DFT results

ZrWV2C4 (space group C2/m)
functional: r²SCAN
length of lattice vector a: 10.08 Å
lattice parameter b: 3.062 Å
lattice parameter c: 5.415 Å
crystallographic density D$_x$: 8.579 g cm⁻³
nearest-neighbor distance averaged over all atoms: 2.091 Å
lattice angle β of the conventional cell: 99.98 deg

rhombohedral HfTiZrS3Se3 (space group R3, #146)
functional: SCAN0
calculated min. direct gap: 2.437 eV

Fe$_7$InCN (space group P4$_2$/mmc)
functional: HSE
calculated band gap: 0.00 eV

C$_6$H$_6$N$_2$O$_5$ (space group P2$_1$/c)
functional: r2SCAN+D3(BJ)
cell volume per atom: 9.7 Å³ per atom
measured: volume = 10.14 Å³/atom (150 K, diffraction)